Simulation summary

Na3TeF (Pm-3m)
functional: Boltzmann equation in r2SCAN
r2SCAN BTE coherent share of κ_lat at 300 K: 12.40 %
max-to-min anisotropy ratio of the phonon thermal conductivity at 300 K from r²SCAN BTE calculations: 1.00
lattice contribution to the thermal conductivity along the least conducting axis at 300 K, calculated by solving the BTE with the r²SCAN functional: 1.77 W/mK
mean relative spectral width of the phonon modes at 300 K from Boltzmann transport theory at the r²SCAN level: 4.96 %
mean phonon thermal conductivity at 300 K calculated with the r2SCAN functional: 1.77 W/mK

CdI2-type HfS₂
functional: Boltzmann equation in r2SCAN+rVV10
r2SCAN BTE coherent share of κ_lat at 300 K: 1.00 %
lattice contribution to the thermal conductivity along the least conducting axis at 300 K, calculated by solving the BTE with the r²SCAN functional: 2.96 W/mK
mean relative spectral width of the phonon modes at 300 K from Boltzmann transport theory at the r²SCAN level: 2.80 %
direction-averaged lattice thermal conductivity κL at 300 K from dispersion-corrected r2SCAN: 13.62 W/mK

zincblende BP
functional: Boltzmann equation in r2SCAN
r2SCAN BTE coherent share of κ_lat at 300 K: 0.11 %
max-to-min anisotropy ratio of the phonon thermal conductivity at 300 K from r²SCAN BTE calculations: 1.00
lattice contribution to the thermal conductivity along the least conducting axis at 300 K, calculated by solving the BTE with the r²SCAN functional: 470.27 W/mK
mean relative spectral width of the phonon modes at 300 K from Boltzmann transport theory at the r²SCAN level: 0.15 %
mean phonon thermal conductivity at 300 K calculated with the r2SCAN functional: 470.3 W/mK
measured: thermal conductivity = 350 W/(m K) (300 K)

scheelite ZrGeO₄
functional: Boltzmann equation in r2SCAN
r2SCAN BTE coherent share of κ_lat at 300 K: 2.94 %
max-to-min anisotropy ratio of the phonon thermal conductivity at 300 K from r²SCAN BTE calculations: 1.59
lattice contribution to the thermal conductivity along the least conducting axis at 300 K, calculated by solving the BTE with the r²SCAN functional: 9.52 W/mK
mean relative spectral width of the phonon modes at 300 K from Boltzmann transport theory at the r²SCAN level: 1.10 %
mean phonon thermal conductivity at 300 K calculated with the r2SCAN functional: 13.3 W/mK

CaAl₂SiN₄ (I4̄2m, No. 121)
functional: Boltzmann equation in r2SCAN
r2SCAN BTE coherent share of κ_lat at 300 K: 0.68 %
max-to-min anisotropy ratio of the phonon thermal conductivity at 300 K from r²SCAN BTE calculations: 1.39
lowest directional κL at 300 K (r2SCAN): 31.2 W/mK
mean relative spectral width of the phonon modes at 300 K from Boltzmann transport theory at the r²SCAN level: 0.53 %
average lattice thermal conductivity at 300 K from the Boltzmann transport equation with r2SCAN: 39.35 W/mK

Al₁₀Si₂O₁₉ (Pm, No. 6)
functional: Boltzmann equation in r2SCAN+rVV10
r2SCAN BTE coherent share of κ_lat at 300 K: 3.90 %
max-to-min anisotropy ratio of the phonon thermal conductivity at 300 K from r²SCAN BTE calculations: 4.96
lattice contribution to the thermal conductivity along the least conducting axis at 300 K, calculated by solving the BTE with the r²SCAN functional: 6.79 W/mK
mean relative spectral width of the phonon modes at 300 K from Boltzmann transport theory at the r²SCAN level: 0.85 %
average lattice thermal conductivity at 300 K from the Boltzmann transport equation with r2SCAN: 16.11 W/mK
direction-averaged lattice thermal conductivity κL for 20 nm grains at 300 K from dispersion-corrected r2SCAN: 7.14 W/mK

Al₄SiO₈ (C2/m, No. 12)
functional: Boltzmann equation in r2SCAN+rVV10
r2SCAN BTE coherent share of κ_lat at 300 K: 1.98 %
max-to-min anisotropy ratio of the phonon thermal conductivity at 300 K from r²SCAN BTE calculations: 2.41
lattice contribution to the thermal conductivity along the least conducting axis at 300 K, calculated by solving the BTE with the r²SCAN functional: 17.78 W/mK
mean relative spectral width of the phonon modes at 300 K from Boltzmann transport theory at the r²SCAN level: 0.98 %
average lattice thermal conductivity at 300 K from the Boltzmann transport equation with r2SCAN: 28.89 W/mK
direction-averaged lattice thermal conductivity κL for 20 nm grains at 300 K from dispersion-corrected r2SCAN: 10.09 W/mK

Bi₂Sn₂Te₅ (P3̄m1, No. 164)
functional: Boltzmann equation in r2SCAN+rVV10
r2SCAN BTE coherent share of κ_lat at 300 K: 19.61 %
mean relative spectral width of the phonon modes at 300 K from Boltzmann transport theory at the r²SCAN level: 3.24 %

tetrarooseveltite (BiAsO₄)
functional: Boltzmann equation in r2SCAN
r2SCAN BTE coherent share of κ_lat at 300 K: 12.87 %
max-to-min anisotropy ratio of the phonon thermal conductivity at 300 K from r²SCAN BTE calculations: 1.44
lattice contribution to the thermal conductivity along the least conducting axis at 300 K, calculated by solving the BTE with the r²SCAN functional: 2.01 W/mK
mean relative spectral width of the phonon modes at 300 K from Boltzmann transport theory at the r²SCAN level: 2.64 %
mean phonon thermal conductivity at 300 K calculated with the r2SCAN functional: 2.61 W/mK

sulvanite-type Cu₃NbTe₄
functional: Boltzmann equation in r2SCAN
r2SCAN BTE coherent share of κ_lat at 300 K: 0.97 %
max-to-min anisotropy ratio of the phonon thermal conductivity at 300 K from r²SCAN BTE calculations: 1.00
lattice contribution to the thermal conductivity along the least conducting axis at 300 K, calculated by solving the BTE with the r²SCAN functional: 5.01 W/mK
mean relative spectral width of the phonon modes at 300 K from Boltzmann transport theory at the r²SCAN level: 1.07 %
mean phonon thermal conductivity at 300 K calculated with the r2SCAN functional: 5.01 W/mK

orthorhombic GdAlO₃
functional: Boltzmann equation in r2SCAN
r2SCAN BTE coherent share of κ_lat at 300 K: 7.00 %
mean relative spectral width of the phonon modes at 300 K from Boltzmann transport theory at the r²SCAN level: 1.80 %

CaAs₂O₆ (P6₃/mcm, No. 193)
functional: Boltzmann equation in r2SCAN
r2SCAN BTE coherent share of κ_lat at 300 K: 2.52 %
max-to-min anisotropy ratio of the phonon thermal conductivity at 300 K from r²SCAN BTE calculations: 2.86
lowest directional κL at 300 K (r2SCAN): 8.35 W/mK
mean relative spectral width of the phonon modes at 300 K from Boltzmann transport theory at the r²SCAN level: 0.83 %
average lattice thermal conductivity at 300 K from the Boltzmann transport equation with r2SCAN: 18.68 W/mK

GaAlTe3 (Cc)
functional: Boltzmann equation in r2SCAN
r2SCAN BTE coherent share of κ_lat at 300 K: 1.15 %
max-to-min anisotropy ratio of the phonon thermal conductivity at 300 K from r²SCAN BTE calculations: 1.51
lattice contribution to the thermal conductivity along the least conducting axis at 300 K, calculated by solving the BTE with the r²SCAN functional: 3.28 W/mK
mean relative spectral width of the phonon modes at 300 K from Boltzmann transport theory at the r²SCAN level: 0.92 %
mean phonon thermal conductivity at 300 K calculated with the r2SCAN functional: 4.1 W/mK

Mg2Sn2As3P (C2)
functional: Boltzmann equation in r2SCAN+rVV10
r2SCAN BTE coherent share of κ_lat at 300 K: 0.54 %
max-to-min anisotropy ratio of the phonon thermal conductivity at 300 K from r²SCAN BTE calculations: 1.18
lattice contribution to the thermal conductivity along the least conducting axis at 300 K, calculated by solving the BTE with the r²SCAN functional: 11.23 W/mK
mean relative spectral width of the phonon modes at 300 K from Boltzmann transport theory at the r²SCAN level: 0.88 %
direction-averaged lattice thermal conductivity κL at 300 K from dispersion-corrected r2SCAN: 12.0 W/mK

wurtzite-derived Mg₂SbN₃
functional: Boltzmann equation in r2SCAN
r2SCAN BTE coherent share of κ_lat at 300 K: 0.36 %
max-to-min anisotropy ratio of the phonon thermal conductivity at 300 K from r²SCAN BTE calculations: 1.25
lattice contribution to the thermal conductivity along the least conducting axis at 300 K, calculated by solving the BTE with the r²SCAN functional: 38.36 W/mK
mean relative spectral width of the phonon modes at 300 K from Boltzmann transport theory at the r²SCAN level: 0.48 %
average lattice thermal conductivity at 300 K from the Boltzmann transport equation with r2SCAN: 41.72 W/mK
mean phonon thermal conductivity κph at 300 K and 20 nm grain size calculated with the r2SCAN functional: 7.4 W/mK

PdSeO₄ (C2/c, No. 15)
functional: Boltzmann equation in r2SCAN
r2SCAN BTE coherent share of κ_lat at 300 K: 6.17 %
max-to-min anisotropy ratio of the phonon thermal conductivity at 300 K from r²SCAN BTE calculations: 3.78
lowest directional κL at 300 K (r2SCAN): 1.99 W/mK
mean relative spectral width of the phonon modes at 300 K from Boltzmann transport theory at the r²SCAN level: 2.73 %
average lattice thermal conductivity at 300 K from the Boltzmann transport equation with r2SCAN: 4.96 W/mK

CaIn10O16 (R3m)
functional: Boltzmann equation in r2SCAN
r2SCAN BTE coherent share of κ_lat at 300 K: 9.64 %
max-to-min anisotropy ratio of the phonon thermal conductivity at 300 K from r²SCAN BTE calculations: 1.10
lattice contribution to the thermal conductivity along the least conducting axis at 300 K, calculated by solving the BTE with the r²SCAN functional: 5.32 W/mK
mean relative spectral width of the phonon modes at 300 K from Boltzmann transport theory at the r²SCAN level: 1.76 %
average lattice thermal conductivity at 300 K from the Boltzmann transport equation with r2SCAN: 5.69 W/mK
mean phonon thermal conductivity κph at 300 K and 20 nm grain size calculated with the r2SCAN functional: 2.06 W/mK

SrBiO2Cl (Cmcm)
functional: Boltzmann equation in r2SCAN+rVV10
r2SCAN BTE coherent share of κ_lat at 300 K: 4.01 %
max-to-min anisotropy ratio of the phonon thermal conductivity at 300 K from r²SCAN BTE calculations: 4.68
lattice contribution to the thermal conductivity along the least conducting axis at 300 K, calculated by solving the BTE with the r²SCAN functional: 1.34 W/mK
mean relative spectral width of the phonon modes at 300 K from Boltzmann transport theory at the r²SCAN level: 2.26 %
average lattice thermal conductivity at 300 K from the Boltzmann transport equation with r2SCAN: 3.86 W/mK

CaNb₂O₆ (Pbcn, No. 60)
functional: Boltzmann equation in r2SCAN
r2SCAN BTE coherent share of κ_lat at 300 K: 14.30 %
max-to-min anisotropy ratio of the phonon thermal conductivity at 300 K from r²SCAN BTE calculations: 1.93
lowest directional κL at 300 K (r2SCAN): 2.98 W/mK
mean relative spectral width of the phonon modes at 300 K from Boltzmann transport theory at the r²SCAN level: 1.97 %
average lattice thermal conductivity at 300 K from the Boltzmann transport equation with r2SCAN: 3.96 W/mK

Lu6WO12 (R-3)
functional: Boltzmann equation in r2SCAN
r2SCAN BTE coherent share of κ_lat at 300 K: 13.03 %
mean relative spectral width of the phonon modes at 300 K from Boltzmann transport theory at the r²SCAN level: 2.44 %

PrNbO₄ (C2/c, No. 15)
functional: Boltzmann equation in r2SCAN
r2SCAN BTE coherent share of κ_lat at 300 K: 11.34 %
max-to-min anisotropy ratio of the phonon thermal conductivity at 300 K from r²SCAN BTE calculations: 1.44
lattice contribution to the thermal conductivity along the least conducting axis at 300 K, calculated by solving the BTE with the r²SCAN functional: 2.95 W/mK
mean relative spectral width of the phonon modes at 300 K from Boltzmann transport theory at the r²SCAN level: 2.72 %
mean phonon thermal conductivity at 300 K calculated with the r2SCAN functional: 3.62 W/mK

calcium ferrite-type CaAl2O4 (Pnma)
functional: Boltzmann equation in r2SCAN
r2SCAN BTE coherent share of κ_lat at 300 K: 5.41 %
max-to-min anisotropy ratio of the phonon thermal conductivity at 300 K from r²SCAN BTE calculations: 2.29
lattice contribution to the thermal conductivity along the least conducting axis at 300 K, calculated by solving the BTE with the r²SCAN functional: 9.70 W/mK
mean relative spectral width of the phonon modes at 300 K from Boltzmann transport theory at the r²SCAN level: 1.01 %
average lattice thermal conductivity at 300 K from the Boltzmann transport equation with r2SCAN: 14.17 W/mK
mean phonon thermal conductivity κph at 300 K and 20 nm grain size calculated with the r2SCAN functional: 7.07 W/mK

Ca3Fe2Re2O12 (P1)
functional: Boltzmann equation in r2SCAN
r2SCAN BTE coherent share of κ_lat at 300 K: 17.13 %
mean relative spectral width of the phonon modes at 300 K from Boltzmann transport theory at the r²SCAN level: 2.76 %

chalcopyrite-type ZnSiP₂
functional: Boltzmann equation in r2SCAN
r2SCAN BTE coherent share of κ_lat at 300 K: 1.00 %
max-to-min anisotropy ratio of the phonon thermal conductivity at 300 K from r²SCAN BTE calculations: 1.01
lattice contribution to the thermal conductivity along the least conducting axis at 300 K, calculated by solving the BTE with the r²SCAN functional: 27.62 W/mK
mean relative spectral width of the phonon modes at 300 K from Boltzmann transport theory at the r²SCAN level: 0.60 %
mean phonon thermal conductivity at 300 K calculated with the r2SCAN functional: 27.7 W/mK